orthorhombic Cs3Rb3Cl3IBr2 (100) surface (Cmm2), thickness t = 8.7 Å by HSE06 hybrid DFT -> ionization potential 5.72 eV
tetragonal disodium acetylide (110) surface (I4_1/acd), thickness t = 11.8 Å by AM05 -> ionization potential 4.62 eV
rhombohedral NaKCl2 (11-20) surface (R-3m), thickness t = 6.4 Å by HSE06@PBE -> ionization potential 6.85 eV
ScSb3Se2Te4, 2D form by HSE06 hybrid DFT (remark: doubtful) -> ionization potential 5.15 eV
monoclinic InGaAs2 (010) surface (Cm), thickness t = 6.2 Å by DFT (PBE) -> ionization potential 4.88 eV
B1 zinc monoxide (001) surface, thickness t = 6.4 Å by DFT (PBE) -> ionization potential 5.20 eV [lab value: ZnO (P63mc): ionisation energy 7.82 eV (photothreshold)]
hexagonal Y2ScAlO6 (11-20) surface (P-6m2), thickness t = 5.3 Å by DFT (PBEsol) -> ionization potential 4.87 eV
columbite titanium(IV) oxide (001) surface, thickness t = 4.9 Å by DFT (PBEsol) -> ionization potential 7.01 eV [lab value: TiO2 (P42/mnm): ionisation energy 7.36 eV (single crystal, (001) face, photoelectron spectroscopy)]
hexagonal diamond Si (P63/mmc), (11-20) surface, 3.8 Å film, hydrogen-capped by PW91 -> ionization potential 5.70 eV
monoclinic AlB3P4 (C2/m), 2D form, 1-layer by r2SCAN meta-GGA -> ionization potential 5.50 eV
orthorhombic GaAl4As5 (100) surface (Imm2), thickness t = 6.1 Å by RPBE -> ionization potential 5.13 eV
rhombohedral Al2CS (11-20) surface (R3m), thickness t = 3.5 Å by r2SCAN meta-GGA -> ionization potential 5.01 eV
tetragonal SnPb3O4 (I4mm), 2D form, 2 ML by HSE06@PBE (remark: doubtful) -> ionization potential 4.18 eV
hexagonal tungstia (11-20) surface (P6/mmm), thickness t = 8.6 Å by HSEsol -> ionization potential 7.89 eV
trigonal In2AlAsSb2 (11-20) surface (P3m1), thickness t = 4.5 Å by DFT (PBE) -> ionization potential 5.07 eV
GaAl4P5 (I-4m2), (100) surface, 3.9 Å film by HSE06 hybrid DFT -> ionization potential 6.48 eV
CdI2-type hafnium(IV) selenide, 2D form, 4 ML by PBE+D3(BJ) -> ionization potential 5.44 eV
SnGeSeTe (Pm), sheet, 3 layers by HSE06@PBE (remark: doubtful) -> ionization potential 3.94 eV
hexagonal gallium monoselenide (11-20) surface (P6_3/mmc), thickness t = 7.7 Å by AM05 -> ionization potential 4.85 eV [lab value: GaSe (P-6m2): ionisation energy 5.4 eV (ultraviolet photoemission in ultrahigh vacuum)]
rhombohedral ScZnInO4 (11-20) surface (R3m), thickness t = 5.2 Å by DFT (PBEsol) -> ionization potential 5.31 eV
zinc-blende GaAs (F-43m), (110) surface, 8.1 Å film by DFT-LDA -> ionization potential 5.17 eV [lab value: ionisation energy 5.47 eV ((110) face)]
hexagonal lanthanum sesquioxide (0001) surface (P-3m1), thickness t = 18.6 Å by r²SCAN+D3(BJ)-ATM -> ionization potential 5.70 eV
orthorhombic silicon(IV) oxide (110) surface (C222_1), thickness t = 13.2 Å by r2SCAN meta-GGA -> ionization potential 6.58 eV [lab value: SiO2 (amorphous): ionisation energy 9.4 eV]
α-germanium(II) selenide (Pnma), 2D form, 2 ML by HSE06@PBE -> ionization potential 5.00 eV [lab value: GeSe (orthorhombic (GeS-type, Pnma)): ionisation energy 5.47 eV (photoemission)]
NbVO5 (Cm), (010) surface, 9.2 Å film by DFT (PBEsol) -> ionization potential 6.68 eV
orthorhombic Si3CGe2 (100) surface (Imm2), thickness t = 9.0 Å by DFT (PBE) -> ionization potential 4.82 eV
trigonal MgCdSSe (11-20) surface (P3m1), thickness t = 16.7 Å by HSE06@PBE -> ionization potential 6.84 eV
dimagnesium silicide, (111) thin film, around 15 angstroms thick, outermost magnesium swapped out for beryllium by AM05 -> ionization potential 4.71 eV
HfS3, sheet by HSE06 hybrid DFT -> ionization potential 6.59 eV
tetragonal In3GaTe4 (100) surface (I-42m), thickness t = 12.3 Å by r2SCAN meta-GGA -> ionization potential 4.73 eV
rhombohedral BiSbSTe2 (R3m), 2D form, 1-layer by MS2 (remark: doubtful) -> ionization potential 6.11 eV
alpha-germanium(II) telluride (11-20) surface (R3m), thickness t = 12.7 Å by DFT (PBEsol) -> ionization potential 4.73 eV